First-principles data

titanium disulfide (TiS2) (Fd-3m, #227), same cell size and shape as SnS2 by SevenNet-0 (machine-learned potential) (remark: without LO-TO splitting) => highest optical phonon frequency at Γ 301 cm⁻¹
ZnCaF2I2 (R-3m, #166) by PBE0@PBE => calculated band gap 5.17 eV
TiAgSc2N4 (P-6m2, #187), -1% (0001) biaxial strain by SCAN => N(E) within ~0.2 eV of EF 0.139 states/eV per atom
fcc copper by revTPSS => C44 106.6 GPa, Poisson's ratio from the Hill-averaged bulk and shear moduli 0.333, longitudinal sound velocity vl (polycrystalline) 5.325 km/s, S-wave velocity of the polycrystalline material 2.662 km/s, Debye temperature (elastic) 397.4 K [expt.: C44 = 75.4 GPa (at room temperature, by averaging published measurements, on single crystals), Poisson's ratio = 0.33 (fcc, polycrystal), longitudinal speed of sound = 4.7 km/s (polycrystal, 293 K), transverse speed of sound = 2.31 km/s (298 K, isotropic medium value), Debye temperature = 343 K (fcc)]
Cu2Mg2SiGeO8 (Imm2, #44) by PBEsol => N(E) within ~0.4 eV of EF 0.311 states/eV per atom, spin polarization near the Fermi level -75.32 %, highest spin magnetic moment among all atomic sites 0.599 μ_B
titanium disilicide (TiSi2) (Fm-3m, #225) by PBEsol => N(E) within ~0.2 eV of EF 1.080 states/eV per atom, mean Fermi speed 3.392 10⁵ m/s, spin polarization near the Fermi level 9.48 %, total energy with respect to the Fddd structure 760.2 meV/atom
Sn2CdMgBa4 (R-3m, #166) by SevenNet-0 (machine-learned potential) => bulk modulus B 20 GPa
cubic perovskite MoBaO3, +1% (110) biaxial strain by PBEsol => V/N 13.0 Å³ per atom